1. potassium oxide (P4₂/mnm, #136): r2SCAN heat of formation -1.12 eV per atom [measured: K2O (antifluorite, Fm-3m): formation enthalpy -363.2 kJ/mol (298 K)]
2. GePb₂C₂Sn (I4̄m2, #119): r2SCAN crystallographic density D_x 7.923 g cm⁻³, average nearest-neighbor distance 2.359 Å, length of lattice vector a 3.688 Å, lattice parameter c 19.41 Å, average distance from the Pb site to its 2 nearest neighbors 2.315 Å
3. Li₁₄Mn₂O₉ (P3̄, #147), +3% biaxial strain in the (0001) plane: PBEsol atomic volume 9.6 Å³/atom
4. LiCa₂AgCl₆ (R3, #146): LAK average electron effective mass 0.52 m_0
5. hexagonal zinc telluride (P6₃mc, #186): HSE12s calculated minimum direct energy gap 2.321 eV, m_h* (harmonic average over directions) 0.310 m_0 [measured: ZnTe (P63mc): band gap 2.3 eV (nanostructure, micro-photoluminescence of single nanowires at room temperature); ZnTe (phase not stated): hole mass 0.6 m_e (weighted average)]
6. Zn₂InSb₂ (I4/mmm, #139): HSE12s atomic volume 25.6 Å³/atom
7. HfZr₂Si₂ (P3m1, #156): MACE-MPA-0 (machine-learned potential) heat of formation -0.26 eV per atom
8. Au₂CuAlTe₄ (Aem2, #39): HSE03 calculated band gap E_g 0.00 eV
9. PbMoF6 (P312): r2SCAN largest local magnetic moment (spin contribution) 1.714 Bohr magnetons
10. VNb₂WSe₈ (Pmm2, #25): r²SCAN+D3(BJ) (remark: doubtful) total magnetic moment per atom 0.20 μB/atom
11. Lu₃NbO₇ (Cmcm, #63): HLE16 calculated minimum direct energy gap 2.805 eV [measured: Lu3NbO7 (alloy, Fm-3m): band gap 3.8 eV (absorption edge in optical transmission)]
12. Zr4NbC5 (I4/m): SevenNet-l3i5 (machine-learned potential) heat of formation -0.82 eV per atom
13. PtRh₃Al₄ (Im3̄m, #229): HSE06 density of states N(E) averaged over approximately E_F ± 0.2 eV 0.381 states/eV per atom
14. Ti₇Sn (I4/mmm, #139): PBEsol density of states N(E) averaged over approximately E_F ± 0.2 eV 1.451 states/eV per atom, spin polarization P close to the Fermi level -1.74 %, Voigt–Reuss–Hill shear modulus 25.21 GPa, Young's modulus E in the Hill approximation 70.33 GPa, C11 151.8 GPa, C12 79.25 GPa
15. Co₆Cu₂AgAl₆ (Fmmm, #69): PBEsol density of states N(E) averaged over approximately E_F ± 0.4 eV 0.733 states/eV per atom, spin polarization P close to the Fermi level -49.38 %, largest local magnetic moment (spin contribution) 1.197 Bohr magnetons
16. Hf2Ti2IrCu (P4/mmm): LDA (remark: doubtful: it includes the strain energy of another functional's geometry) heat of formation -0.40 eV per atom
17. Na2PbI4 (Imma): PET-OMat-S (machine-learned potential) heat of formation -1.08 eV per atom
18. Cu3ZnTe4 (P-43m): SevenNet-l3i5 (machine-learned potential) (remark: without LO-TO splitting) highest optical phonon frequency at Γ 165 cm⁻¹
19. C12H4F4At2O2 (P-1): r²SCAN+D3(BJ) bulk modulus B_0 10 GPa
20. Pb₂Sc₂O₅ (C2/m, #12): r2SCAN average distance from the Pb site to its 7 nearest neighbors 2.735 Å
21. thiourea (P2₁2₁2, #18): vdW-DF-cx (remark: doubtful) m_h* (harmonic average over directions) 1.865 m_0
22. Ag₂CuSnTe₄ (Ama2, #40): PBEsol atomic volume 29.9 Å³/atom
23. InGaPAs (Cm, #8), +1% uniaxial strain along [001]: LDA atomic volume 23.7 Å³/atom
24. MgCd3S2Se2 (R3m), +3% biaxial strain in the (0001) plane: r²SCAN+D4 calculated minimum direct energy gap 0.798 eV
25. MoReS₄ (Pmmn, #59): r²SCAN+D3(BJ) heat of formation -0.76 eV per atom
26. CaBi2NbO6 (R3): r2SCAN optical reflectance for 589 nm light 14.49 %, refractive index at 589 nm 2.088, extinction coefficient at 589 nm 0.481, refractive index at 193 nm 2.098, extinction coefficient at 193 nm 1.781
27. NbW₄CrN₆ (P6̄m2, #187), spins alternating (0001) planes: r2SCAN density of states N(E) averaged over approximately E_F ± 0.4 eV 0.446 states/eV per atom, largest local magnetic moment (spin contribution) 3.077 Bohr magnetons
28. ZrCoGe₂ (P4/nmm, #129): r2SCAN C33 188.9 GPa, C44 103.2 GPa, ν_H 0.239, polycrystalline longitudinal sound velocity 5.757 km s⁻¹, polycrystalline shear wave velocity 3.373 km s⁻¹, Debye temperature Θ_D from the average sound velocity 441.9 K
29. zinc-blende cadmium selenide (F4̄3m, #216), +2.4% biaxial strain in the (110) plane: AM05 m_h* (harmonic average over directions) 0.133 m_0, strain energy 7.863 meV/atom, mean in-plane stress σ_∥ (positive = tensile) 1.861 GPa [measured: unstrained CdSe (P63mc): hole mass 0.6 m_e]
30. MnAl₂TiO₆ (R3, #146): HSE06 (remark: not the ground state) length of lattice vector a 4.969 Å, lattice parameter c 13.30 Å, crystallographic density D_x 4.428 g cm⁻³, average nearest-neighbor distance 1.898 Å, shortest O–neighbor distance in the first coordination shell 1.849 Å, distance from oxygen to the furthest atom in its first coordination sphere 2.312 Å
31. Hf₆P₃Se₄S₂ (C2/m, #12): LDA density of states N(E) averaged over approximately E_F ± 0.4 eV 0.283 states/eV per atom
32. TiSn₄C₅ (P3m1, #156): r²SCAN+rVV10 m_h* (harmonic average over directions) 0.440 m_0, median ħω of optical transitions 4.759 eV